First-principles data

Task: estimate the PET-OMat-S (machine-learned potential) result for RuPtNi2Ge4 (#6).
Answer: bulk modulus 149 GPa

Q: What does DFT (PBEsol) give for HgZn3S3Se (#156) (uniaxial strain ε = +3% along [1-100])?
A: The lattice constant a is 3.986 Å, the lattice constant c is 12.89 Å, the density is 5.472 g/cm³, the mean distance to the nearest neighbour is 2.367 Å, the shortest distance from S to its first shell of neighbours is 2.314 Å and the longest distance from S to its first shell of neighbours is 2.519 Å.

Q: What does DFT (PBEsol) give for SnHfSiO6 (P2) (+1.5% uniaxial strain along [010])?
A: The computed smallest direct gap is 3.571 eV.

Q: What does DFT (PBEsol) give for ScTlSe2 (#166)?
A: The computed smallest direct gap is 0.924 eV.

Task: estimate the DFT (PBEsol) result for PdPt3Ge2Si2 (#6).
Answer: volume 15 Å³/atom

Task: estimate the DFT (PBE) result for Sc3Co2Si3 (#63).
Answer: volume 16 Å³/atom

Q: What does r2SCAN meta-GGA give for rhombohedral BiFeO3 (R3c)?
A: The volume is 12 Å³/atom.
In experiments on BiFeO3 (R3c), the volume is 12.47 Å³/atom (295 K, diffraction).

Task: estimate the DFT (PBEsol) result for ordered Al0.5Ga0.5As (#156).
Answer: hole mass (harmonic mean over directions) 0.164 m_e

Q: What does DFT (PBE) give for In2AsSb (C222)?
A: The lattice constant a is 3.179 Å, the lattice constant b is 8.046 Å, the lattice constant c is 8.062 Å, the density is 6.865 g/cm³ and the mean distance to the nearest neighbour is 2.913 Å.

Q: What does DFT (PBE) give for MnFePtCo (#47)?
A: The density of states within about 0.2 eV of the Fermi level is 0.813 states/eV per atom, the spin polarisation near the Fermi level is -52.07 % and the largest spin moment on one atom is 3.483 μB.

Q: What does DFT (PBEsol) give for HfZrVN3 (#156) (biaxially strained by -2.4% in the (0001) plane) (remark: doubtful)?
A: The computed band gap is 0.0 eV.

Task: estimate the DFT (PBE) result for AlIn3As4 (P-43m) (remark: without LO-TO splitting).
Answer: highest zone-center phonon frequency 309 cm-1

Task: estimate the DFT (PBE) result for Au4Li (#166) (biaxially strained by -1% in the (0001) plane).
Answer: lattice constant a 2.857 Å, lattice constant c 36.19 Å, density 15.47 g/cm³, mean distance to the nearest neighbour 2.771 Å, shortest distance from Au to its first shell of neighbours 2.714 Å and longest distance from Au to its first shell of neighbours 3.089 Å

Task: estimate the DFT (PBE) result for HfSi5N8 (I-4).
Answer: mean electron effective mass 0.82 m_e

Q: What does Tersoff (force field) give for ordered Si0.25Ge0.75 (#156) (biaxially strained by -1.5% in the (0001) plane)?
A: The energy relative to the unstrained cell is 6.104 meV/atom and the mean in-plane stress, positive in tension is -3.035 GPa.

Q: What does DFT (PBEsol) give for SnSi2CGe2 (#119) (biaxially strained by +1.6% in the (001) plane)?
A: The volume is 19 Å³/atom.